Calculated properties

MACE-MPA-0+D3(BJ) (machine-learned potential) run on CaAl2ZrO6 (P4/mmm) finished: energy of formation = -3.15 eV/atom
DFT-PBE run on NbW2ReSe8 (P3m1) finished: density of states within about 0.4 eV of the Fermi level = 0.381 states/eV per atom, spin polarisation near the Fermi level = 12.94 %, largest spin moment on one atom = 0.473 μB
LAK run on MnGeN2 (manganese germanium nitride) (P3m1) (remark: not the ground state) finished: net moment = 1.14 μB/atom
WC run on Ti2PtNiSi4 (Pm), +1% biaxial strain parallel to (010), zero out-of-plane strain finished: density of states within about 0.2 eV of the Fermi level = 0.616 states/eV per atom
DFT (r2SCAN) run on FePtNi (P3m1) finished: net moment = 1.32 μB/atom
DFT (r2SCAN) run on GeCSi6 (R3) finished: volume = 16.1 Å³/atom
DFT-PBEsol run on TiCu (R-3m) finished: energy of formation = 0.10 eV/atom; vs measured: TiCu (P4/nmm): formation enthalpy -22.2 kJ/mol (powder, calorimetry)
DFT-PBE run on In3PSb2 (I4/mmm), +1.6% uniaxial strain along [001] finished: volume = 26.8 Å³/atom